Computed values

Task: estimate the MACE-MPA-0 (machine-learned potential) result for AlInGa₄P₄As₂ (Cm) (+1% biaxial strain in the (100) plane).
Answer: energy relative to the unstrained structure 2.284 meV per atom and ⟨σ∥⟩ (tension positive) 1.570 GPa

Q: What does PBEsol give for ZrNb3Si4 (Pmmm)?
A: The ρ_calc is 6.292 g/cc, the average nearest-neighbor distance ⟨dNN⟩ is 2.606 Å, the a-axis length is 3.613 Å, the unit-cell edge length b is 4.648 Å, the lattice parameter c is 7.579 Å and the Nb-site bond length averaged over the 10 nearest neighbours is 2.819 Å.

Q: What does PBEsol give for AsTaO₄ (Pmn2₁)?
A: The formation energy is -2.06 eV/atom.

Task: estimate the PBE result for W₂TiVO₈ (Pmmm) (-1.5% biaxial strain in the (001) plane) (remark: doubtful).
Answer: density of states within about 0.4 eV of the Fermi energy 0.577 states/eV per atom, energy relative to the unstrained structure 10.25 meV per atom and ⟨σ∥⟩ (tension positive) -10.17 GPa

Task: estimate the CHGNet 0.3.0 (machine-learned potential) result for MgCdCo₄O₆ (P3m1) (remark: without LO-TO splitting).
Answer: ω_max(Γ) 414 cm-1

Q: What does PBEsol give for AgCrS₂ (P3̄m1) (on the lattice of NaCrS2)?
A: The average nearest-neighbor distance ⟨dNN⟩ is 2.519 Å and the Ag-site bond length averaged over the 6 nearest neighbours is 2.814 Å.

Q: What does r2SCAN+rVV10 give for WMoS₄ (Pmma)?
A: The hole effective mass (harmonic mean over directions) is 0.712 m₀.

Task: estimate the PET-OMat-S (machine-learned potential) result for Ca₂NiMoO₆ (Fm3̄m).
Answer: B0 142 GPa

Task: estimate the PBE+U result for CaB₂VO₆ (P1̄).
Answer: volume 10.7 Å^3/atom

Q: What does PBEsol give for PbSc₂ZrO₆ (R32) (at 4 GPa)?
A: The volumetric change is -2.692 %.

Task: estimate the r2SCAN+rVV10 result for MnZnPBr (R3m) (remark: doubtful).
Answer: density of states within about 0.2 eV of the Fermi energy 0.025 states/eV per atom and spin polarization ratio near the Fermi energy 90.43 %

Q: What does MACE-MPA-0 (machine-learned potential) give for W₃Pt₂Si₄ (C2/m)?
A: The volume is 14.4 Å^3/atom.

Task: estimate the GFN1-xTB (tight binding) result for NbWS₃Se (P3m1) (+1.5% biaxial strain in the (0001) plane) (remark: doubtful: it relaxed to a cell whose proportions differ from the given one's by over 8%).
Answer: theoretical band gap Eg 0.00 eV

Q: What does WC give for Cs₂Li₂TeSe₃ (P3m1) (at 0.5 GPa) (remark: doubtful)?
A: The hole effective mass (harmonic mean over directions) is 1.537 m₀.

Q: What does PBEsol give for A-type Lu2O3 (P-3m1) (-1.5% biaxial strain in the (0001) plane)?
A: The theoretical lowest direct bandgap is 3.808 eV.
When unstrained Lu2O3 (Ia-3) is measured, the band gap is 5.5 eV (optical edge).

Task: estimate the PBE result for NbMoO₅ (Amm2).
Answer: total magnetic moment per atom 0.09 μB per atom

Q: What does MACE-MPA-0 (machine-learned potential) give for CaF2-type NiSi₂?
A: The G_VRH is 49.86 GPa, the modulus of elasticity (Hill average) is 135.8 GPa, the c11 is 219.6 GPa, the c12 is 135.7 GPa and the c44 is 55.99 GPa.

Task: estimate the MACE-MPA-0 (machine-learned potential) result for VMn₂Al (P4₂/mmc).
Answer: G_VRH 106.0 GPa, modulus of elasticity (Hill average) 264.1 GPa, maximum zone-centre vibrational frequency of the computational cell 343.9 cm-1, energy relative to the Fm3̄m ordering 32.69 meV per atom, Poisson's ratio νH in the Hill approximation 0.245 and isotropic aggregate VP 7.056 km/s

Q: What does WC give for TiNi (Pmma) (at 9 GPa)?
A: The density of states within about 0.4 eV of the Fermi energy is 1.020 states/eV per atom.

Q: What does vdW-DF-cx give for hexagonal BN (-1% uniaxial strain along [1-100])?
A: The conduction-band effective mass is 0.46 m₀.

Q: What does PBE give for Fe₂OF₃ (Cmcm) (remark: not the ground state; doubtful: the cells may be in different spin or electronic states, so their differences needn't come from the stated change)?
A: The volume is 12.1 Å^3/atom.

Q: What does SevenNet-0 (machine-learned potential) give for CuInSSe (Cc)?
A: The lowest Γ-point phonon frequency excluding acoustic modes (imaginary reported as negative) is 52.92 cm-1.

Task: estimate the HSE06 result for AlYO₃ (P3m1).
Answer: theoretical band gap Eg 4.22 eV

Task: estimate the EAM (force field) result for L10 PtPd (+0.75% biaxial strain in the (001) plane).
Answer: lowest Γ-point phonon frequency excluding acoustic modes (imaginary reported as negative) 122.4 cm-1

Task: estimate the PBEsol result for CuSn (P6₃/mmc) (on the lattice of AuSn).
Answer: average nearest-neighbor distance ⟨dNN⟩ 2.816 Å and Cu-site bond length averaged over the 8 nearest neighbours 2.838 Å

Q: What does PBE give for MnZn₄ (Im3̄m) (remark: not the ground state)?
A: The total magnetic moment per atom is 0.00 μB per atom.

Q: What does PET-OMAD-S (machine-learned potential) give for Mo3AlC2 (P63/mmc) (-1.2% biaxial strain in the (0001) plane)?
A: The energy relative to the unstrained structure is 3.302 meV per atom and the ⟨σ∥⟩ (tension positive) is -3.669 GPa.

Q: What does PBE+U give for Eu2SrGe3O9 (C2/c)?
A: The formation energy is -2.71 eV/atom.

Q: What does PBE give for LaTiTaO₆ (Pna2₁) (-1.5% biaxial strain in the (001) plane)?
A: The energy relative to the unstrained structure is 6.137 meV per atom and the ⟨σ∥⟩ (tension positive) is -4.865 GPa.

Task: estimate the HSE06@PBE result for AgLiTaNbO₆ (R3) (on the lattice of NaLiTaNbO6).
Answer: theoretical lowest direct bandgap 4.235 eV

Q: What does PBEsol give for AgInS₂ (Pmm2)?
A: The ρ_calc is 5.000 g/cc and the average nearest-neighbor distance ⟨dNN⟩ is 2.489 Å.
Experimentally, AgInS2 (chalcopyrite, I-42d) has a density of 5 g/cm³ (low-temperature form).

Q: What does AM05 give for MgGaAlSe4 (I-4)?
A: The theoretical lowest direct bandgap is 2.311 eV.